SevenNet-l3i5 (machine-learned potential) gives Li5H4F (space group C2/m) a volume of 8.1 Å³/atom.

PET-OMat-S (machine-learned potential) predicts that Ca2PCl (space group R-3m) has a volume of 25.8 Å³/atom.

HSE06 hybrid DFT predicts that TaPdGeSi (space group #31) has a volume of 15.9 Å³/atom.

DFT (PBEsol) gives VMoSiGe (space group Pmm2) a volume of 14.3 Å³/atom.

r²SCAN+rVV10 gives CuRh4Ti5 (space group P4/mmm) a volume of 14.5 Å³/atom.

DFT (PBEsol) predicts that KBiS2 (space group #164) has a volume of 26.9 Å³/atom. In experiments on KBiS2 (R-3m), the volume is 27.18 Å³/atom (293 K, diffraction).

DFT (PBEsol) predicts that Y2CoPdC (space group #123) has a volume of 17.2 Å³/atom.

r2SCAN meta-GGA gives TaPtGe (space group #11) a volume of 16.2 Å³/atom.

r²SCAN+rVV10 predicts that TiNb2CN2 (space group #156) has a volume of 10.7 Å³/atom.

TM predicts that NbVCo2Sb2 (space group P-4m2) has a volume of 16.7 Å³/atom.

DFT (PBEsol) predicts that SnGe (space group #186) (+1% uniaxial strain along [0001]) has a volume of 28.8 Å³/atom.

BEEF-vdW gives TaNbMo6 (space group #123) a volume of 16.4 Å³/atom.

MACE-MPA-0+D3(BJ) (machine-learned potential) gives MgCdZn2Se3S (space group #8) a volume of 24.1 Å³/atom.

PET-OMat-S (machine-learned potential) predicts that Mg2Mn2S3Se (space group #160) (remark: not the ground state) has a volume of 23.5 Å³/atom.

r²SCAN+D3(BJ) gives CuCl3 (space group #12) (remark: not the ground state) a volume of 21.8 Å³/atom.

r²SCAN+rVV10 gives Pb2Te3 (space group #166) a volume of 33.4 Å³/atom.